Simulation summary

monoclinic Ni5V2O10 (space group C2/m); r²SCAN+rVV10; volume: 10 Å^3/atom
Na3MnO4 (space group Pmn21); r²SCAN+rVV10; volume: 14 Å^3/atom
Re2OBr4Cl2 (space group C2/m); r²SCAN+rVV10; volume: 24 Å^3/atom
monoclinic InAlTe3 (space group Cc); HSEsol; volume: 33 Å^3/atom
RbCa(NH2)3 (space group C2/c); r2SCAN; volume: 12 Å^3/atom
rhombohedral Cs2Co2O5 (space group R-3m); r²SCAN+U; volume: 19 Å^3/atom
orthorhombic LaPtZn2 (space group Cmcm); r2SCAN; volume: 20 Å^3/atom
CsFeNbSe4 (space group I-4); r2SCAN; volume: 32 Å^3/atom
rhombohedral Na3La2Sb3 (space group R-3m); r²SCAN+rVV10; volume: 30 Å^3/atom
monoclinic Li4BeN2 (space group Cm); r2SCAN; volume: 8 Å^3/atom
monoclinic BaFe2O4 (space group C2/c); r2SCAN; volume: 16 Å^3/atom [expt.: BaFe2O4 (Cmc21): volume 15.40 Å³/atom (diffraction)]
S2O3Cl4 (space group P-1); r²SCAN+D4; volume: 21 Å^3/atom
orthorhombic Sr3O2I2 (space group Pnma); r2SCAN; volume: 33 Å^3/atom
tetragonal RbMnCrS2 (space group I-4m2); r2SCAN; volume: 22 Å^3/atom
Cs2LiNbS4 (space group Fddd); r²SCAN+rVV10; volume: 32 Å^3/atom [expt.: Cs2LiNbS4 (P-1): volume 30.37 Å³/atom (diffraction)]
monoclinic SrMg2Al2N4 (space group Cm); HSE06; volume: 12 Å^3/atom